PBE run on monoclinic Na3HF2 in C2/m, no. 12, (001)-oriented surface, 6.3 Å slab finished: calculated band-gap energy = 4.04 eV
rev-vdW-DF2 run on rhombohedral GeSb2SeTe3 in R3m, no. 160, two-dimensional (2D) nanosheet, 1-layer-thick film finished: CBM depth below vacuum = 4.87 eV
PET-OMAD-S (machine-learned potential) run on monoclinic NbWSi4 in C2/m, no. 12 finished: Voigt–Reuss–Hill shear modulus = 137.7 GPa, isotropic Young's modulus in the Voigt–Reuss–Hill (VRH) scheme = 330.9 GPa
MACE-MPA-0+D3(BJ) (machine-learned potential) run on rhombohedral ordered Na0.5Li0.5Ta0.5Nb0.5O3 in R3, no. 146, neutral Li on the Na site (Li(Na)), 40-atom cell, μi = μi(pure element) finished: ΔEf = -0.27 eV
HSE06@PBE run on monoclinic BiSbS3 in Cm, no. 8 finished: calculated band-gap energy = 1.51 eV
SCAN run on cubic BaSrMgTeO6 in F-43m, no. 216, neutral vacancy on the Te sublattice (V(Te)), calculated in a cell of 40 atoms finished: calculated width of the largest electronic gap close to EF = 1.708 eV, calculated ε(lowest unoccupied) − ε(highest occupied) = 0.000 eV
PBEsol run on triclinic RbKSe3 in P1, no. 1 finished: lattice parameter along the a axis = 6.552 angstrom, unit-cell parameter b = 6.558 angstrom, unit-cell parameter c = 7.562 angstrom
HSE06 run on Ba2ZrTiO6 in Fm-3m finished: calculated width of the largest electronic gap close to EF = 3.910 eV, calculated ε(lowest unoccupied) − ε(highest occupied) = 3.910 eV; vs experiment: Ba2ZrTiO6 (alloy, Pm-3m): band gap = 3.3 eV (diffuse reflectance)